Simulation summary

Formula & Space group & System & Theory & Remark & Result & expt. \\
\hline
2H-niobium(IV) sulfide & - & initial structure trigonal prismatic 2H & r²SCAN+D3(BJ) & - & B$_0$ 53 GPa & NbS2 (3-layer polytype, R3m): bulk modulus = 57 GPa (powder X-ray diffraction in a diamond anvil cell to 14 GPa) \\
W$_2$V$_2$STe$_7$ & P3m1, no. 156 & - & r²SCAN+D3(BJ) & - & atomic volume 24.5 Å3/atom & - \\
RhAgIr6 & P4/mmm & - & HSE12s & - & softest optical mode frequency at q = 0 (negative if unstable) 99.60 1/cm & - \\
ZrNbCAs & P-3m1, no. 164 & P-3m1 chemical order, 15% hetero-pairs & DFT-LDA & - & density of electronic states g(E) within roughly 0.4 eV on either side of the Fermi level 0.380 states/eV per atom & - \\
Cu$_8$AgAu & P2/m, no. 10 & - & hybrid DFT (HSE06) & - & E$_f$ 0.05 eV per atom & - \\
indium monobismuthide (InBi) & P-6m2, no. 187 & -2% [0001] uniaxial strain & hybrid DFT (HSE06) & doubtful & strain energy 4.146 meV per atom & - \\
TiMoS$_2$Te$_2$ & P-6m2, no. 187 & - & rev-vdW-DF2 & - & E$_f$ -0.70 eV per atom & - \\
Li$_4$RhAg$_3$ & R-3m, no. 166 & - & vdW-DF-C09 & - & E$_f$ -0.11 eV per atom & - \\
NbNi$_2$Al$_8$ & Immm, no. 71 & +4.5% (100) biaxial strain & DFT (r2SCAN) & - & unit-cell parameter a 3.707 Å; lattice parameter b 7.493 Å; length of lattice vector c 12.30 Å; crystallographic density D$_x$ 4.142 g/cm3; average nearest-neighbor distance 2.590 Å; minimum first-shell distance around Ni 2.529 Å & - \\
InGaTe$_2$ & P3m1, no. 156 & - & TASK & doubtful & effective mass of electrons 0.15 mₑ & - \\
Ag$_7$Pb & Fm-3m, no. 225 & - & PET-OMat-S (machine-learned potential) & - & longitudinal wave velocity of the polycrystalline aggregate 2.911 km/s; polycrystalline shear wave velocity 1.075 km/s; Debye temperature derived from elastic moduli 135.7 K & - \\
Cs2MnI6 & Fm-3m & - & vdW-DF2 & - & calculated electronic band gap 0.00 eV & - \\
Cu$_2$TiSe$_2$Te & Imm2, no. 44 & -1.5% (001) biaxial strain & DFT (PBEsol) & - & atomic volume 22.6 Å3/atom & - \\
Cu$_8$Al$_3$ & C2/m, no. 12 & - & SevenNet-0 (machine-learned potential) & - & Hill-averaged shear modulus G$_H$ 29.50 GPa; VRH Young's modulus 82.19 GPa; VRH Poisson's ratio 0.393; longitudinal wave velocity of the polycrystalline aggregate 4.843 km/s; polycrystalline shear wave velocity 2.032 km/s; Debye temperature derived from elastic moduli 295.2 K & - \\
Ag$_4$CuIn$_3$ & P3m1, no. 156 & +1.6% (11-20) biaxial strain & DFT (PBEsol) & - & density of electronic states g(E) within roughly 0.2 eV on either side of the Fermi level 0.282 states/eV per atom; strain energy 3.513 meV per atom; mean in-plane stress (negative in compression) 1.973 GPa & - \\
Mn$_3$IrN & Pm-3m, no. 221 & - & DFT (r2SCAN) & not the ground state; doubtful & density of electronic states g(E) within roughly 0.2 eV on either side of the Fermi level 1.266 states/eV per atom & - \\
Ca$_2$CoZn$_2$ & Immm, no. 71 & - & DFT-LDA & - & calculated electronic band gap 0.00 eV & - \\
FeCo$_5$Li$_2$ & I4/mmm, no. 139 & - & PBEsol+DMFT & - & largest long-lived d-shell local moment in the paramagnetic state 1.977 Bohr magnetons; largest instantaneous d-shell magnetic moment 2.427 Bohr magnetons & - \\
InCuS & Pnma, no. 62 & - & hybrid DFT (HSE06) & - & calculated electronic band gap 0.48 eV & - \\
Hf$_3$Zr$_3$N$_2$ & R32, no. 155 & P = 3 GPa & PET-MAD-S 1.6 (machine-learned potential) & - & atomic volume 17.2 Å3/atom & - \\
Ta$_2$Au$_2$C & R-3m, no. 166 & - & hybrid DFT (HSE06) & - & stiffness matrix element C33 306.3 GPa; stiffness matrix element C44 76.71 GPa; VRH Poisson's ratio 0.362; longitudinal wave velocity of the polycrystalline aggregate 4.127 km/s; polycrystalline shear wave velocity 1.920 km/s; Debye temperature derived from elastic moduli 259.1 K & - \\
CsCoC$_4$O$_4$ & I-4, no. 82 & -1% (001) biaxial strain & DFT (r2SCAN) & - & atomic volume 18.2 Å3/atom & - \\
InGa$_2$ & I4/mmm, no. 139 & +3% [100] uniaxial strain & HSEsol & doubtful: the k-mesh, or the interpolation on it, may be too coarse & density of electronic states g(E) within roughly 0.2 eV on either side of the Fermi level 0.313 states/eV per atom; mean carrier speed at the Fermi energy 13.50 10⁵ m/s & - \\
Zn$_3$CdPb$_4$As$_6$Sb$_2$ & P1, no. 1 & - & DFT (r2SCAN) & - & atomic volume 29.0 Å3/atom & - \\